We ran revPBE+D3 on ZnEuGeS4 (Fddd) and found that its volume is 22 Å³ per atom. Experiment gives it a volume of 23.04 Å³/atom (296 K, diffraction). We ran HSE06+D3 on AlSrLiF6 (P-31c) and found that its heat of formation is -3.8 eV/atom. When A-type Pr2O3 (P-3m1) is calculated with r2SCAN+rVV10 (remark: 4f levels left out), the theoretical bandgap is 4.1 eV. When it is measured, the band gap is 3.9 eV (single crystal, optical absorption edge). When Bi4Si3O12 (I-43d) is calculated with HSEsol, the heat of formation is -2.1 eV/atom. We ran MS2 on tetragonal SrC2 and found that its lattice parameter a is 4.085 Å and its lattice parameter c is 6.789 Å. In experiments on SrC2 (I4/mmm), a = 4.11 Å. When TiAl3-type Pt3V is calculated with r2SCAN+rVV10, corrected for spin-orbit coupling, the heat of formation is -0.5 eV/atom. In the lab, it shows a formation enthalpy of -110 kJ/mol (direct synthesis calorimetry at 1473 K). When C40 CrSi2 is calculated with HSE, the volume is 11 Å³ per atom. As measured, it has a volume of 12.02 Å³/atom (diffraction). We ran rev-vdW-DF2 on GaTi2 (P6_3/mmc) and found that its magnetization M is 0.0 μB per atom. When tetragonal TlSe is calculated with OFR2, the heat of formation is -0.3 eV/atom. As measured, it has a formation enthalpy of -0.318 eV/atom (298 K). When rock-salt CrN (Fm-3m) is calculated with r²SCAN, the aggregate shear modulus is 194 GPa, the isotropic Young's modulus is 468 GPa, the isotropic Poisson's ratio is 0.209, the elastic tensor component C11 is 608 GPa, the elastic tensor component C12 is 97.7 GPa and the elastic tensor component C13 is 97.7 GPa. Measurements on it find a Young's modulus of 400 GPa (B1-NaCl). Measurements on CrN (Fm-3m) find a Poisson's ratio of 0.22 (film) and a C11 of 540 GPa (film, X-ray diffraction strain analysis of a polycrystalline coating). When Ba6Al4B14O33 (P-1) is calculated with optB88-vdW, the lattice parameter a is 7.046 Å, the lattice parameter b is 13.906 Å, the lattice parameter c is 14.782 Å, the unit-cell parameter α is 86.38 °, the ∠(a, c) is 89.05 ° and the γ is 83.34 °. When Cu3YBa2O7 (Pmmm) is calculated with revPBE+D3, the elastic tensor component C33 is 156 GPa, the elastic tensor component C44 is 51.6 GPa and the elastic tensor component C66 is 85.7 GPa. We ran LAK on In3AgK2Se6 (C2/c) and found that its volume is 32 Å³ per atom. As measured, In3AgK2Se6 (C2/c) has a volume of 29.69 Å³/atom (293 K, diffraction). When Rh2Si (Pnma) is calculated with revPBE+D3, the lattice parameter a is 5.322 Å, the lattice parameter b is 3.904 Å and the lattice parameter c is 7.362 Å. When it is measured, a = 5.41, b = 3.93, c = 7.38 Å (X-ray diffraction, on the paper's own axes). We ran r2SCAN0 on CuBaSF (P4/nmm) and found that its volume is 19 Å³ per atom. When B2 CoTi is calculated with optB88-vdW, the bulk modulus B_0 is 172 GPa. Experiment gives CoTi (Pm-3m) a bulk modulus of 154 GPa. We ran PBE+D3 on PbTlI3 (Cmcm) (remark: D3 may have made this false) and found that its heat of formation is -0.6 eV/atom. We ran r²SCAN on monoclinic WMgO4 and found that its bulk modulus B_0 is 153 GPa. In experiments on it, the bulk modulus is 144 GPa (single crystal, high-pressure single-crystal diffraction of Macavei and Schulz). When alpha-As2Te3 (C2/m) is calculated with B3LYP (remark: it relaxed far from the starting structure; from a calculation that gave no moduli), the elastic tensor component C11 is 0.1 GPa, the elastic tensor component C12 is 0.1 GPa, the elastic tensor component C13 is -0.1 GPa, the elastic tensor component C33 is 3.7 GPa, the elastic tensor component C44 is 1.1 GPa and the elastic tensor component C66 is -0.4 GPa. When B2 AgLa is calculated with HSE06+D3, the elastic tensor component C33 is 77.2 GPa, the elastic tensor component C44 is 30.0 GPa and the elastic tensor component C66 is 30.0 GPa. In the lab, it shows a C44 of 20.9 GPa (270 K, elastic constant measurement). We ran r2SCANh on CrOCl (Pmmn) and found that its theoretical minimum direct band gap is 3.06 eV. Experimentally, it has a band gap of 2.8 eV. We ran revPBE+D3 on γ-CuBr (F-43m) and found that its static dielectric constant ε_0 is 8. When CuBr (F-43m) is measured, the static permittivity is 7.9 (γ, 298 K). When zinc-blende ZnS (F-43m) is calculated with GGA-PBEsol, the ε_∞ is 6.09. In experiments on it, the electronic permittivity is 5.13. We ran vdW-DF2 on Zn2EuP2 (P-3m1) and found that its volume is 22 Å³ per atom.